Computed values

cubic perovskite CsSnCl3, based on the r²SCAN-rVV10 crystal structure
functional: GLLB-SC
calculated energy gap: 1.39 eV
experiment: optical gap = 2.83 eV (at room temperature, by diffuse reflectance, on a powder)

Mg3Sb2 in P-3m1
functional: PBE0
formation enthalpy: -0.50 eV/atom
experiment: formation enthalpy = -68 kcal/mol